Simulation summary

monoclinic C4H2N10O7 (space group Pc), at 3 GPa by rVV10 => volume 9.6 Å³/atom [measured: C4H2N10O7 (Pc) at ambient pressure: volume = 10.80 Å³/atom (173 K, diffraction)]
orthorhombic ScMnSn (space group Pnma) by DFT (PBEsol) => volume 19.2 Å³/atom